DFT results

Task: estimate the DFT (PBE) result for ordered W0.5Mo0.5SeTe in P-6m2.
Answer: theoretical E_gap 0.5 eV

Task: estimate the DFT (PBEsol) result for TlNaBa2I6 in P4/mmm.
Answer: electron effective mass m* 0.62 mₑ

Task: estimate the DFT (PBEsol) result for BaAg2O2 in I41/amd (+1% biaxial strain in the (110) plane).
Answer: strain perpendicular to the (110) plane -1.389 %

Q: What does r²SCAN+D4 give for CaMg2As2 in P-3m1?
A: The elastic constant C13 is 26.79 GPa, the elastic constant C33 is 97.61 GPa, the elastic constant C44 is 44.88 GPa, the Poisson's ratio (Voigt–Reuss–Hill average) is 0.203, the longitudinal acoustic velocity (polycrystalline average) is 5.699 km/s and the polycrystalline shear wave velocity is 3.480 km/s.

Q: What does DFT (PBEsol) give for Pb3SnTi2O9 in P4mm?
A: The m_h* (harmonic average over directions) is 0.571 mₑ.

Task: estimate the rev-vdW-DF2 result for ZrSnPtSe6 in R3.
Answer: ΔE_f -0.6 eV per atom

Q: What does DFT (PBE) give for GaN in P63/mmc?
A: The energy relative to wurtzite is 609.8 meV/atom.

Q: What does DFT (PBE) give for Ni3Al in Fm-3m (constrained to the Ni3Sn lattice)?
A: The avg. Fermi velocity v_F is 2.658 10⁵ m/s and the highest spin moment of any atom is 0.000 μB.
Measurements on unstrained Ni3Al (cubic Cu3Au type (L1_2), Pm-3m) find an ordered moment of 0.075 μB (for Ni, magnetisation).

Q: What does DFT (PBEsol) give for LaYAl2O6 in I-42m (uniaxial [100] strain of +1.6%)?
A: The c-axis length is 7.501 Å, the ρ_calc is 5.966 g cm⁻³, the mean nearest-neighbor separation is 1.992 Å, the minimum distance from Y to its nearest neighbors is 2.329 Å, the maximum distance from Y to its first-shell neighbors is 2.671 Å and the average Poisson strain is -0.341 %.

Q: What does DFT (PBEsol) give for FeNi in Pm-3m?
A: The near-Fermi-level density of states (DOS, window half-width ≈ 0.2 eV) is 1.597 states/eV per atom, the avg. Fermi velocity v_F is 2.603 10⁵ m/s, the spin polarization near the Fermi level is -79.15 % and the highest spin moment of any atom is 2.725 μB.
Experiment gives Fe0.5Ni0.5 (alloy, Fm-3m) an ordered moment of 2.6 μB (for Fe, neutron diffraction and magnetometry).

Task: estimate the DFT (PBEsol) result for cubic CsSnBr3 in Pm-3m.
Answer: G_H 9.41 GPa, Young's modulus (Voigt–Reuss–Hill average) 24.79 GPa, elastic constant C11 53.16 GPa, elastic constant C12 7.39 GPa and elastic constant C44 4.67 GPa

Task: estimate the PET-MAD-S 1.6+D3(BJ) (machine-learned potential) result for HfSi2N4 in Imma.
Answer: ΔE_f -1.2 eV per atom

Task: estimate the PBE+D3(BJ) result for rhombohedral Sb2Se3 in R-3m.
Answer: ρ_calc 6.073 g cm⁻³, mean nearest-neighbor separation 2.836 Å, cell length a 4.024 Å, c-axis length 28.10 Å and average distance from the Sb site to its 6 nearest neighbors 2.889 Å
In the lab, Sb2Se3 (Pnma) shows a density of 5.81 g/cm³ (300 K). In the lab, Sb2Se3 (R-3m) shows a = 4.02 Å (film, 15 nm, RHEED).

Task: estimate the r2SCAN meta-GGA result for GeSiN2O in P21 (biaxially strained by +1.5% in the (010) plane, cell otherwise fixed).
Answer: theoretical E_gap 4.2 eV

Q: What does r2SCAN meta-GGA give for WAg in Pm-3m (at a pressure of 2 GPa)?
A: The near-Fermi-level density of states (DOS, window half-width ≈ 0.2 eV) is 1.161 states/eV per atom and the avg. Fermi velocity v_F is 3.957 10⁵ m/s.

Q: What does PBE+D3(BJ) give for VBr2 in P-3m1 (constrained to the VI2 lattice)?
A: The electron effective mass m* is 1.34 mₑ.

Task: estimate the SCAN result for cubic EuTiO3 (at a pressure of 12 GPa).
Answer: magnetization M 1.4 μB/atom
Measurements on EuTiO3 (perovskite, slightly tetragonal at low temperature, I4/mcm) at ambient pressure find a saturation moment per atom of 1.346 μB (powder, SQUID magnetometry).

Task: estimate the DFT (PBE) result for ordered In0.5Ga0.25Al0.25N in Cm (uniaxial [100] strain of +1%).
Answer: cell length a 12.48 Å, b 3.354 Å, c-axis length 5.868 Å, ρ_calc 5.859 g cm⁻³, mean nearest-neighbor separation 1.992 Å and minimum distance from Ga to its nearest neighbors 1.935 Å

Task: estimate the DFT (PBE) result for Tl2BiSbTe4 in C2/m.
Answer: ΔE_f -0.3 eV per atom

Q: What does DFT (PBE) give for ordered CdS0.25Se0.5Te0.25 in Cm (uniaxial [010] strain of -1%)?
A: The electron effective mass m* is 0.06 mₑ.

Task: estimate the DFT (PBE) result for PbHgSeTe in R3m (at a pressure of 2 GPa).
Answer: near-Fermi-level density of states (DOS, window half-width ≈ 0.2 eV) 0.182 states/eV per atom and avg. Fermi velocity v_F 5.054 10⁵ m/s

Task: estimate the DFT-LDA result for ordered W0.5Mo0.5Te2 in P-6m2.
Answer: volume 24 A^3/atom

Task: estimate the DFT (PBEsol) result for TaNb4N5 in P-6m2.
Answer: cell length a 2.932 Å, c-axis length 14.30 Å, ρ_calc 9.711 g cm⁻³ and mean nearest-neighbor separation 2.214 Å

Task: estimate the HSE06+D3(BJ) result for Si3P4 in P63/m (at a pressure of 2 GPa).
Answer: theoretical E_gap 0.6 eV

Q: What does PET-OMAD-S+D3(BJ) (machine-learned potential) give for gamma-Li3VO4 (uniaxial [001] strain of -3%)?
A: The volume is 10 A^3/atom.
In the lab, unstrained Li3VO4 (Pmn21) shows a volume of 10.65 Å³/atom (diffraction).

Q: What does PET-MAD-S 1.6 (machine-learned potential) give for CsAg2Cl3 in Cmcm (remark: without LO-TO splitting)?
A: The highest-frequency Γ mode without LO–TO splitting is 237 1/cm.

Q: What does SCAN give for CaCuOS in Pmmm?
A: The avg. Fermi velocity v_F is 6.638 10⁵ m/s.

Q: What does WC give for La2CdSn in Amm2?
A: The near-Fermi-level density of states (DOS, window half-width ≈ 0.2 eV) is 1.330 states/eV per atom and the avg. Fermi velocity v_F is 1.820 10⁵ m/s.

Task: estimate the DFT (PBE) result for BaZrSe3 in P63/mmc.
Answer: theoretical E_gap 0.0 eV

Q: What does PW91 give for InCu7O4 in P2/m (remark: doubtful: the gap is so narrow that the bands may be crossed or inverted)?
A: The theoretical E_gap is 0.1 eV.

Task: estimate the TPSS result for BVC2 in P3m1 (remark: doubtful: it includes the strain energy of another functional's geometry).
Answer: ΔE_f 0.4 eV per atom

Q: What does optB88-vdW give for Au4In7Bi in Amm2 (+0.8% biaxial strain in the (100) plane)?
A: The near-Fermi-level density of states (DOS, window half-width ≈ 0.4 eV) is 0.362 states/eV per atom.